First-principles data

With DFT-r2SCAN, we obtain for CaBeSi (P-6m2) a Drude plasma frequency calculated with r2SCAN of 3.39 eV, a ρ(300 K) for 8 nm × 8 nm wire from r2SCAN of 49.0 μΩ-cm, a phonon contribution to the resistivity at 77 K (Ziman formula, r2SCAN meta-GGA) of 3.05 μΩ-cm, a temperature coefficient of the phonon-limited resistivity at 300 K in r2SCAN of 0.43 % per K, a τ$_{Drude}$ (300 K, r2SCAN) of 12.4 fs and a ratio of the largest to the smallest principal resistivity calculated with r2SCAN of 1.77.

With DFT-r2SCAN, we obtain for MgCaF$_{4}$ (#36) a ΔE vs. competing phases of 63 meV per atom.

Calculations on AuMg$_{2}$Ca (#63) with r2SCAN, for the best-conducting or the mean polarisation (remark: above a zero of ε1 at 4.79 eV that is too damped to count) yield a first plasmon energy E$_{p}$ (best-conducting or mean polarisation) of 9.17 eV.

With G₀W₀@r2SCAN (with r2SCAN's spin-orbit coupling added), we obtain for Sr$_{2}$AsCl (#141) a computed min. direct gap (G0W0, incl. SOC) of 2.48 eV and a computed energy difference between the lowest direct and fundamental quasiparticle gaps (G₀W₀ including spin–orbit coupling) of 0.02 eV.

Calculations on PtTe (P-3m1) with r2SCAN+rVV10 yield a volumetric mass density of 10.40 g/cm³, a cohesive energy (E$_{coh}$) of 4.61 eV atom⁻¹ and a density of states at the Fermi level of 0.506 per eV per atom.

Calculations on zirconium diphosphide (#62) with r2SCAN+rVV10, from the Fermi surface yield a mean plasma energy ħω_p of 2.28 eV.

With DFT-r2SCAN, we obtain for In$_{3}$Mg (#221) a net magnetic moment μ of 0.00 μB per atom.

Calculations on AgBrF (#123) with DFT-r2SCAN yield a minimum ħω_p over polarizations of 4.26 eV, a total solar absorptance of a smooth, flat surface of 28 %, a negative of the ratio of the real to the imaginary part of the permittivity at 1550 nm of 2.79, a reflectance at 1550 nm of 89 % and a polarization contrast in reflectance at 1550 nm of 6 points.

Calculations on chalcopyrite silver aluminum selenide with DFT-r2SCAN yield a formation enthalpy of -0.74 eV atom⁻¹.

With r2SCAN+rVV10, we obtain for LiYSe2 (R-3m) a volume of 22.8 Å3/atom.

With r2SCAN+rVV10, we obtain for CuCl (I4/m) a computed minimum direct band gap of 2.34 eV. Measurements on CuCl (F-43m) find a band gap of 3.4 eV.

Calculations on CdBr$_{2}$·H$_{2}$O (#62) with DFT-HSE06 yield a computed minimum direct band gap of 4.15 eV and a bandgap calculated with spin–orbit coupling (SOC) of 3.95 eV.